First-principles data

* LaAs2AlO6 (space group R3), at 7.5 GPa: PET-OMat-S (machine-learned potential) volume 12.6 Å³/atom
* beta-MnO2 (space group P4_2/mnm), +2.4% biaxial strain in the (001) plane: MACE-MPA-0 (machine-learned potential) volume 10.1 Å³/atom [experiment: unstrained MnO2 (P42/mnm): volume = 9.30 Å³/atom (diffraction)]
* Fe-Co-Ni compound Fe2Co2Ni (space group R3m), -4.5% biaxial strain in the (0001) plane: PBE volume 10.5 Å³/atom
* beryllium copper oxide (BeCu4O6) (space group R-3m): SevenNet-l3i5 (machine-learned potential) volume 11.7 Å³/atom
* strontium tin lead oxide (Sr2SnPbO6) (space group P4/mmm): r2SCAN volume 14.2 Å³/atom
* Zn2SSe (space group P3m1), +1.6% biaxial strain in the (0001) plane: PBEsol volume 21.3 Å³/atom
* IrCo5 (space group Amm2), +2% biaxial strain in the (100) plane: PBE volume 11.9 Å³/atom
* titanium niobium sulfide (TiNbS4) (space group Cmmm): PET-OMat-S (machine-learned potential) volume 20.3 Å³/atom
* zirconium tantalum molybdenum carbide (Zr2TaMoC4) (space group C2/m): r2SCAN volume 11.8 Å³/atom
* Ti2TaMoRu4 (space group P4/mmm): PBE volume 15.1 Å³/atom
* ZrTa2Ge2Si4 (space group C2): PBE volume 15.8 Å³/atom
* gallium aluminum oxide (GaAl3O6) (space group R3): LDA volume 8.6 Å³/atom